First-principles data

Pd4S5F3 (space group Imm2, no. 44) by r2SCAN => DOS within ~0.4 eV of EF 0.479 states/eV per atom
Ruddlesden-Popper PbBa2O4, at 20 GPa by r2SCAN => calculated bandgap 2.12 eV; vs observed: PbBa2O4 (I4/mmm) at ambient pressure: band gap = 1.45 eV (powder, diffuse reflectance)
Pb2HfZrO6 (space group P4/mmm) by PBEsol => length of lattice vector a 4.125 Å, c 8.252 Å, mass per unit volume 9.228 g cm⁻³, mean nearest-neighbor separation 2.228 Å
CuC5N3H4S (space group P21, no. 4), at 4 GPa by PBE+D3(BJ) (remark: doubtful) => hole effective mass mh* harmonically averaged over directions 1.422 m_0